At the DFT-r2SCAN level, L12 Pt3Fe shows a zero point swelling of 0.30 % of volume, a volume at 300 K of 14.79 Å³/atom, a density at 300 K of 17.99 g/cm³, a static bulk modulus of 249 GPa, a bulk modulus at 0 K of 246 GPa and a bulk modulus at 300 K of 238 GPa. Measurements on it find a volume of 14.42 Å³/atom (diffraction) and a density of 18.41 g/cm³ (isoferroplatinum, calculated from X-ray cell). At the DFT-r2SCAN level, Heusler MnRu2Ge shows a zero point swelling of 0.38 % of volume, a volume at 300 K of 13.42 Å³/atom, a density at 300 K of 10.20 g/cm³, a static bulk modulus of 235 GPa, a bulk modulus at 0 K of 232 GPa and a bulk modulus at 300 K of 227 GPa. According to DFT-r2SCAN, gamma-Nb4N3 (I4/mmm, tetragonal) has a zero point swelling of 0.55 % of volume, a volume at 300 K of 12.00 Å³/atom, a density at 300 K of 8.18 g/cm³, a static bulk modulus of 299 GPa, a bulk modulus at 0 K of 293 GPa and a bulk modulus at 300 K of 289 GPa. Experimentally, NbN0.75 (alloy, tetragonal, I4/mmm) has a density of 8.32 g/cm³ (300 K, 42.9 at.% N). According to DFT-r2SCAN, orthorhombic Nb3CaO6 (Immm, orthorhombic) has a zero point swelling of 0.65 % of volume, a volume at 300 K of 12.31 Å³/atom, a density at 300 K of 5.60 g/cm³, a static bulk modulus of 178 GPa, a bulk modulus at 0 K of 173 GPa and a bulk modulus at 300 K of 171 GPa. At the DFT-r2SCAN level, cubic TaTi3N4 (Pm-3m, cubic) shows a zero point swelling of 0.69 % of volume, a volume at 300 K of 9.91 Å³/atom, a density at 300 K of 7.97 g/cm³, a static bulk modulus of 311 GPa, a bulk modulus at 0 K of 303 GPa and a bulk modulus at 300 K of 299 GPa. According to DFT-r2SCAN, Sc3MgN (Pm-3m) has a zero point swelling of 0.60 % of volume, a volume at 300 K of 18.56 Å³/atom, a density at 300 K of 3.10 g/cm³, a static bulk modulus of 96 GPa, a bulk modulus at 0 K of 94 GPa and a bulk modulus at 300 K of 93 GPa. According to DFT-r2SCAN, tetragonal PtMn3 (P-4m2, tetragonal) has a zero point swelling of 0.48 % of volume, a volume at 300 K of 14.76 Å³/atom, a density at 300 K of 10.12 g/cm³, a static bulk modulus of 122 GPa, a bulk modulus at 0 K of 120 GPa and a bulk modulus at 300 K of 117 GPa. Measurements on PtMn3 (Pm-3m) find a volume of 14.08 Å³/atom (diffraction) and a bulk modulus of 111 GPa. At the DFT-r2SCAN level, FeB-type ZrGe shows a zero point swelling of 0.38 % of volume, a volume at 300 K of 18.98 Å³/atom, a density at 300 K of 7.17 g/cm³, a static bulk modulus of 131 GPa, a bulk modulus at 0 K of 129 GPa and a bulk modulus at 300 K of 126 GPa.